Simulation summary

Within optB88-vdW, MoReS4 (P-6m2) is found to have a volume of 18.3 Å³ per atom.
Within SevenNet-l3i5 (machine-learned potential), perovskite-type LuRh3B is found to have a volume of 14.6 Å³ per atom. Experimentally, it has a volume of 13.99 Å³/atom (diffraction).
Within PET-OMat-S (machine-learned potential), Ta3Nb4Ru7 (P4mm) is found to have a volume of 16.2 Å³ per atom.
LaGdO2Se (P3m1) was studied in MACE-MPA-0 (machine-learned potential), where its volume equals 19.6 Å³ per atom.
TaNbCN (Pmm2) (+1% uniaxial strain along [010]) was studied in PBE, where its volume equals 11.3 Å³ per atom.
B1 scandium mononitride (+1% [001] uniaxial strain) was studied in optB88-vdW, where its volume equals 11.5 Å³ per atom. In the lab, unstrained ScN (Fm-3m) shows a volume of 11.46 Å³/atom (diffraction).
Within PBEsol, GeSiCSn (Pmn21) (+1% uniaxial strain along [001]) is found to have a volume of 18.3 Å³ per atom.
Within PET-OMat-S (machine-learned potential), Ti2Ta2Co5Ni (P4mm) (-2% [001] uniaxial strain) is found to have a volume of 13.2 Å³ per atom.
Within PET-OMAD-S (machine-learned potential), enargite-type copper selenophosphate (biaxially strained by -1% in the (100) plane) is found to have a volume of 19.7 Å³ per atom. In experiments on unstrained Cu3PSe4 (Pmn21), the volume is 20.45 Å³/atom (diffraction).
Within PBEsol, sodium octafluoroprotactinate(V) (I4/mmm) (+2.4% [001] uniaxial strain) is found to have a volume of 13.7 Å³ per atom. Measurements on unstrained Na3PaF8 (I4/mmm) find a volume of 13.38 Å³/atom (100 K, diffraction).
Within SCAN, VBGe2 (P3m1) is found to have a volume of 15.0 Å³ per atom.
indium(III) arsenide (Pa-3) was studied in GFN1-xTB (tight binding), where its volume equals 24.1 Å³ per atom. When InAs (F-43m) is measured, the volume is 27.79 Å³/atom (diffraction).
Within PBE+D3, 2H-tin(IV) sulfide (P-3m1) is found to have a volume of 23.2 Å³ per atom.
Within vdW-DF, Ga2NAs (P3m1) is found to have a volume of 18.7 Å³ per atom.
Within GFN1-xTB (tight binding), wurtzite germanium carbide is found to have a volume of 12.4 Å³ per atom.
Within MACE-MPA-0 (machine-learned potential), HfNb5N6 (C2/m) (-3.6% [100] uniaxial strain) is found to have a volume of 11.1 Å³ per atom.
sulvanite-type copper tantalum selenide was studied in optB88-vdW, where its volume equals 23.3 Å³ per atom.
molybdenum phosphide (P63/mmc) was studied in PBE, where its volume equals 14.5 Å³ per atom. Measurements on MoP (P-6m2) find a volume of 14.35 Å³/atom (diffraction).
Within PW91, TiMoSi2 (Pmmm) is found to have a volume of 14.5 Å³ per atom.
Within PBEsol, Ba2TiSnO6 (P4/mmm) (biaxially strained by +1% in the (001) plane) is found to have a volume of 13.6 Å³ per atom.
Within LDA, KTlCl2 (P-3m1) is found to have a volume of 29.0 Å³ per atom.
CuPt-ordered In2SbAs (R3m) was studied in PET-OMat-S (machine-learned potential), where its volume equals 33.1 Å³ per atom.
Within PET-OMat-S (machine-learned potential), Ge3Hf3N8 (P-6) (pressurized to 10 GPa) is found to have a volume of 13.7 Å³ per atom.
Hf4C3N (Pm-3m) was studied in PET-OMat-S (machine-learned potential), where its volume equals 12.3 Å³ per atom.
CdZnTe2 (P-4m2) (-1% uniaxial strain along [100]) was studied in PBE, where its volume equals 33.1 Å³ per atom.
Within PBEsol, 4H-ZnS (P63mc) is found to have a volume of 19.2 Å³ per atom. Measurements on it find a volume of 19.81 Å³/atom (4-layer polytype, diffraction).
Mg2HgSeTe2 (I-4m2) was studied in r2SCAN+SOC, where its volume equals 31.5 Å³ per atom.
Within r2SCAN, Cd4Zn2SSe5 (P3m1) is found to have a volume of 26.2 Å³ per atom.
Within PBEsol, Fe4CoPdNi2 (Amm2) is found to have a volume of 11.5 Å³ per atom.
SnGeSi2O8 (Pm) (+0.8% [001] uniaxial strain) was studied in r2SCAN, where its volume equals 9.2 Å³ per atom.
Within PET-MAD-S 1.6 (machine-learned potential), MoRu (P-6m2) (biaxially strained by +1.6% in the (0001) plane) is found to have a volume of 14.9 Å³ per atom.
Within PBE, RbBa4Sb3O (I4/mcm) (biaxially strained by +2% in the (001) plane) is found to have a volume of 39.0 Å³ per atom.